DFT results

| compound | symmetry | case | theory | remark | result | lab value |
|---|---|---|---|---|---|---|
| TiN | - | - | GFN1-xTB (tight binding) | - | volume per atom 9.2 A^3/atom | volume 9.51 Å³/atom (diffraction) |
| Ge₈Si₇C | Cm | uniaxial strain ∥ [001]: -0.8% | PET-OMat-S (machine-learned potential) | - | E_strain 0.601 meV atom⁻¹; uniaxial stress (tension positive) -1.139 GPa | - |
| ordered Ta₀.₅Nb₀.₅P | Imm2 | uniaxial strain ∥ [010]: +4.5% | MACE-MPA-0+D3(BJ) (machine-learned potential) | - | E_strain 28.73 meV atom⁻¹; uniaxial stress (tension positive) 13.04 GPa | - |
| CrFeB₈ | C2/m | - | PET-OMat-S (machine-learned potential) | - | G_VRH 214.1 GPa; Young's modulus (Voigt–Reuss–Hill average) 507.1 GPa; VRH Poisson's ratio 0.184; longitudinal wave velocity of the polycrystalline aggregate 11.23 km s⁻¹; S-wave velocity of the polycrystalline material 6.984 km s⁻¹; Debye temperature (elastic) 1179 K | - |
| Be₂Zn₃SeTe₄ | Imm2 | - | PET-MAD-S 1.6 (machine-learned potential) | - | frequency of the lowest Γ-point optical mode (negative values denote imaginary frequencies) 49.93 cm^-1 | - |
| ZrV₆Pb₂O₁₈ | P1 | - | PBE+U | - | net spin moment 0.00 μ_B/atom | - |
| ScYN₂ | P3m1 | fixed ScInN₂ cell | DFT (r2SCAN) | doubtful | direction-averaged hole mass m_h (harmonic mean) 2.727 mₑ | - |
| ScN | P6₃/mmc | strained +3.38% in shear between [0001] and [11̄00] | DFT (LDA) | doubtful: the gap is so narrow that the bands may be inverted | direction-averaged hole mass m_h (harmonic mean) 0.327 mₑ | - |